FeCoPt2O6 (Cmmm) / SevenNet-l3i5 (machine-learned potential) / transverse acoustic velocity v_T in polycrystalline form: 2.444 km s⁻¹ / Debye temperature from elastic constants: 369.7 K
Tl2CuAsO4 (P2_1, #4), silicon atom occupying an arsenic lattice site, substitution level 1/4 / HSE / unit cell dimension a: 7.005 Å / cell parameter along the b axis: 5.193 Å / lattice constant c: 9.239 Å / average bond length at the dopant site (4 nearest neighbors): 1.641 Å / change in cell volume per atom: 1.883 %
ζ′-Au5Sn / HSE / DOS near E_F (about ±0.4 eV): 0.238 states/eV per atom
MoSi2-type Au2Al (I4/mmm) / HSE / DOS near E_F (about ±0.4 eV): 0.195 states/eV per atom
fergusonite GdNbO4 / PBEsol+U / total magnetic moment per cell: 28 μ_B / largest local spin magnetic moment μ_spin: 6.847 μ_B
RuFeAl2 (Fm-3m, #225), (110) face, 8.3 Å slab / PET-OMat-S (machine-learned potential) / surface formation energy: 1.90 J/m^2
NbAu (Cmme, #67), (100) face, 7.2 Å slab / rVV10 / workfunction: 4.76 eV
Hf6ReW2Pt3 (Cmmm, #65) / HSEsol / DOS near E_F (about ±0.4 eV): 0.458 states/eV per atom / energy of mixing ΔE_mix (reference states: Hf2RePt and Hf2WPt, both in space group P4/mmm): 4.077 meV per atom
Mg7BeC16 (Immm, #71), far configuration / HISS (remark: doubtful: it includes the strain energy of another functional's geometry) / pair interaction energy (negative = attractive): 1.644 eV
ZrMn2B2 (I4/mmm, #139) / DFT-LDA (remark: doubtful: it includes the strain energy of another functional's geometry) / enthalpy of formation: -0.60 eV per atom
AlPO4 (Cmcm, #63), neutral vacancy on the oxygen sublattice (3-fold site), cell size N_atoms = 48 / r²SCAN / calculated max. energy gap near E_F: 4.990 eV / calculated energy separation between the highest filled and lowest empty states: 4.990 eV; vs measured: undoped AlPO4 (phase not stated): optical gap = 8.1 eV
AuIn2 (I4/mcm) / r²SCAN / V/N: 22.2 Å^3/atom; vs measured: AuIn2 (Fm-3m): volume = 22.91 Å³/atom (diffraction)
Ti2NbFe (Cmmm) / GGA-PBEsol / DOS near E_F (about ±0.4 eV): 0.877 states/eV per atom / modulus of rigidity (Hill average): 51.50 GPa / E_VRH: 140.3 GPa / Poisson's ratio from the Hill-averaged bulk and shear moduli: 0.362 / polycrystalline longitudinal elastic wave velocity v_l: 5.875 km s⁻¹ / transverse acoustic velocity v_T in polycrystalline form: 2.732 km s⁻¹
Co3Ni3Cu (P6_3/m, #176), (10-10) face, 11.3 Å slab / r²SCAN / mean NN distance: 2.404 Å / slab thickness between the outermost nuclei: 10.47 Å / min. internuclear distance: 2.332 Å
Au3Ag7Sn (P3m1) / optB88-vdW / DOS near E_F (about ±0.4 eV): 0.290 states/eV per atom
HfZr6C2N5 (Imm2, #44), oxygen atom occupying a carbon lattice site (next to 2 Hf and 4 Zr), substitution level 1/4 / r²SCAN / energy of substitution: -2.98 eV